Simulation summary

## C6H8N10O10 (space group P-1), at 6 GPa
rVV10 results
calculated minimum direct energy gap: 1.940 eV

## rhombohedral ZrBi2BaO6 (space group R3)
HSE06 results
calculated bandgap energy: 4.13 eV

## trigonal VTi3C2P2 (space group P-3m1), uniaxial [0001] strain of +1.2%
MACE-MPA-0 (machine-learned potential) results
strain energy: 1.232 meV atom⁻¹
uniaxial stress (+ tensile, − compressive): 2.756 GPa

## Hf2ScN (space group R3m)
PET-OMAD-S (machine-learned potential) results
arithmetic mean of the Voigt and Reuss shear moduli: 60.05 GPa
Hill-averaged Young's modulus: 153.2 GPa
c11: 213.1 GPa
c12: 77.72 GPa
c13: 57.81 GPa
c33: 212.2 GPa

## C16H12N8Se2 (space group P-1)
r²SCAN+D3(BJ) results
remark: doubtful
electron band mass: 5.87 m0

## orthorhombic Au5Mn3 (space group Cmmm), at 6 GPa
r²SCAN+rVV10 results
net magnetization: 1.63 Bohr magnetons per atom

## orthorhombic Ni3Ti (space group Pmmn)
TPSS results
DOS within ~0.2 eV of EF: 0.495 states/eV per atom

## tetragonal TiCdCu2Te4 (space group I-42m)
PBEsol results
electron band mass: 0.73 m0

## monoclinic NbTaPb4Li6N8 (space group C2)
PBEsol results
hole eff. mass (directional harmonic avg.): 0.873 m0
median of the optical transition energies: 4.457 eV

## tetragonal Al2CuPt2CoTa2 (space group P-4m2)
r²SCAN results
net magnetization: 0.20 Bohr magnetons per atom

## beta-plumbous oxide, uniaxial [010] strain of -1%
r²SCAN+rVV10 results
median of the optical transition energies: 5.278 eV
strain energy: 0.343 meV atom⁻¹
uniaxial stress (+ tensile, − compressive): -0.396 GPa

## tetragonal CoHf2 (space group I4/mcm)
HSE12+SOC results
DOS within ~0.2 eV of EF: 0.630 states/eV per atom

## trigonal GaCoSrO6 (space group P312)
r²SCAN results
net magnetization: 0.44 Bohr magnetons per atom

## Y2CrTeO8 (space group Cmmm)
PET-OMat-S (machine-learned potential) results
remark: without LO-TO splitting
ω_max(Γ): 726 cm⁻¹

## BeK2SiTeSe3 (space group P1)
r²SCAN results
hole eff. mass (directional harmonic avg.): 0.656 m0

## triclinic C18H10Cl2O2S2 (space group P-1)
r²SCAN+D3(BJ) results
calculated minimum direct energy gap: 1.436 eV
experiment: optical gap 2.08 eV (295 K, optical spectroscopy)